Simulation summary

AuCu3-type ThSn3 was studied in optB86b-vdW, where its formation energy per atom equals -0.50 eV/atom.
Within rSCAN, AgAsO3 (R3m) is found to have a mean atomic volume of 14.4 A^3/atom. Experiment gives AgAsO3 (Pca21) a volume of 13.57 Å³/atom (diffraction).
InGaAsSb (I-4m2) was studied in PBE0, where its calculated band gap equals 0.65 eV.
Mo5Ni (Cmmm) (at 7.5 GPa) was studied in PBE, where its mean atomic volume equals 14.7 A^3/atom.
Within LDA, Hg6ZnS7 (I-4m2) is found to have a mean atomic volume of 23.9 A^3/atom.
Ti2CGe MAX phase (+2% uniaxial strain along [0001]) was studied in PBEsol (remark: doubtful), where its near-Fermi-level density of states (DOS, window half-width ≈ 0.2 eV) equals 0.390 states/eV per atom.
Within LDA, rock-salt GeS (Fm-3m) is found to have a longitudinal sound velocity vl (polycrystalline) of 5.712 km s⁻¹, a transverse elastic wave velocity in the polycrystal of 3.521 km s⁻¹ and a Debye characteristic temperature from elastic data of 437.1 K.
Within r²SCAN, Na3LiMn8O16 (Pm) is found to have a magnetic moment of 1.00 μB per atom.
Within MACE-MPA-0 (machine-learned potential), wurtzite MgO is found to have a Voigt–Reuss–Hill shear modulus of 49.89 GPa, an aggregate Young's modulus Y (VRH) of 131.5 GPa, an elastic stiffness constant C11 of 204.2 GPa, an elastic stiffness constant C12 of 101.5 GPa, an elastic stiffness constant C13 of 88.68 GPa and an elastic stiffness constant C33 of 141.2 GPa. Experiment gives MgO (NaCl type, Fm-3m) a Young's modulus of 310 GPa (polycrystal). Experiment gives MgO (periclase, Fm-3m) a shear modulus of 130.8 GPa (298 K).
Sc3InN4 (R-3m) (+0.75% uniaxial strain along [1-100]) was studied in PW91, where its calculated band gap equals 0.69 eV.
Within LDA, B2NP (P-6m2) is found to have a calculated smallest direct gap of 0.464 eV.
MoCoAl4 (R-3m) was studied in PET-OMat-S (machine-learned potential) (remark: doubtful: it relaxed to a cell whose proportions differ from the given one's by over 8%; without LO-TO splitting), where its highest phonon wavenumber at q = 0 (without LO–TO splitting) equals 381 cm^-1.